Q: What does revTPSS give for Ir11La4 (space group P-3m1)?
A: The volume is 18.3 Å³ per atom.

Task: estimate the DFT (r2SCAN) result for Ti23CrO48 (space group P1).
Answer: volume 11.9 Å³ per atom

Q: What does hybrid DFT (HSE06) give for Ce3N4 (space group I-43d)?
A: The volume is 14.2 Å³ per atom.

Q: What does DFT (r2SCAN) give for Sn4SbTe2 (space group R3m)?
A: The volume is 34.1 Å³ per atom.

Q: What does DFT (r2SCAN) give for Mo2InCuO8 (space group C2/m)?
A: The volume is 16.8 Å³ per atom.
Experiment gives Mo2InCuO8 (C2/c) a volume of 11.46 Å³/atom (diffraction).

Q: What does r²SCAN+rVV10 give for ZnIrSr2 (space group R3m)?
A: The volume is 31.9 Å³ per atom.

Q: What does hybrid DFT (HSE06) give for Ba6Sc2Ti4O17 (space group P63/mmc)?
A: The volume is 14.7 Å³ per atom.

Q: What does DFT (r2SCAN) give for Al7LiO2N6 (space group P2/m)?
A: The volume is 10.5 Å³ per atom.

Q: What does r²SCAN+rVV10 give for Nb4KrF22 (space group P-1)?
A: The volume is 15.0 Å³ per atom.

Task: estimate the DFT (r2SCAN) result for Ti3AgSe6 (space group P31m) (spin-unpolarized).
Answer: volume 24.5 Å³ per atom

Q: What does r²SCAN+rVV10 give for Hf6Ge7Se7 (space group P2/c)?
A: The volume is 19.4 Å³ per atom.

Q: What does r²SCAN+rVV10 give for VRb2CsSe3S (space group Cmc21)?
A: The volume is 34.4 Å³ per atom.

Task: estimate the DFT (r2SCAN) result for AlWGe (space group Fdd2).
Answer: volume 14.9 Å³ per atom

Task: estimate the r²SCAN+rVV10 result for Ta2Sn2O7 (space group P1).
Answer: volume 14.3 Å³ per atom
When Ta2Sn2O7 (Fd-3m) is measured, the volume is 13.04 Å³/atom (diffraction).

Task: estimate the DFT (r2SCAN) result for Ta6Zr3CsN12 (space group P-31m).
Answer: volume 14.7 Å³ per atom

Task: estimate the DFT (r2SCAN) result for cubic VC.
Answer: volume 8.9 Å³ per atom
Experiment gives VC (Fm-3m) a volume of 9.14 Å³/atom (diffraction).

Q: What does DFT (r2SCAN) give for Be2HfMg3B26 (space group P-1)?
A: The volume is 8.3 Å³ per atom.

Task: estimate the hybrid DFT (HSE06) result for AlInBa2O5 (space group I4/mmm).
Answer: volume 15.3 Å³ per atom
Measurements on AlInBa2O5 (P63/mmc) find a volume of 15.78 Å³/atom (diffraction).

Task: estimate the DFT (r2SCAN) result for PaLaB4C2 (space group R-3m).
Answer: volume 12.1 Å³ per atom

Q: What does hybrid DFT (HSE06) give for Sr7W5O22 (space group P-1)?
A: The volume is 15.9 Å³ per atom.

Task: estimate the DFT (r2SCAN) result for InScNa2Se4 (space group P2/m).
Answer: volume 23.6 Å³ per atom

Task: estimate the DFT (r2SCAN) result for CsSrMnCrN4 (space group P21).
Answer: volume 16.3 Å³ per atom

Q: What does r²SCAN+rVV10 give for HgK2B3CN2 (space group C2)?
A: The volume is 19.3 Å³ per atom.

Q: What does r²SCANh give for Al16Ag16GeTe7S24 (space group P2)?
A: The volume is 23.1 Å³ per atom.

Q: What does DFT (r2SCAN) give for MoHf3N6 (space group Ia-3)?
A: The volume is 12.2 Å³ per atom.

Q: What does DFT (PBEsol) give for SrGeN2 (space group P212121)?
A: The volume is 14.1 Å³ per atom.

Q: What does DFT (r2SCAN) give for Mo3TiN4 (space group P63mc)?
A: The volume is 9.9 Å³ per atom.

Q: What does DFT (r2SCAN) give for GaNbHf3Ge7 (space group Imm2)?
A: The volume is 17.4 Å³ per atom.

Task: estimate the DFT (r2SCAN) result for half-Heusler ScAuSn (space group F-43m).
Answer: volume 22.5 Å³ per atom
Measurements on it find a volume of 22.04 Å³/atom (diffraction).

Task: estimate the DFT (r2SCAN) result for Tl2Zr4C2N (space group P-3m1).
Answer: volume 16.7 Å³ per atom

Task: estimate the DFT (r2SCAN) result for MgCdS2 (space group P-4m2).
Answer: volume 23.9 Å³ per atom

Q: What does DFT (r2SCAN) give for Hf5InLa3Se3S10 (space group C2/m)?
A: The volume is 24.3 Å³ per atom.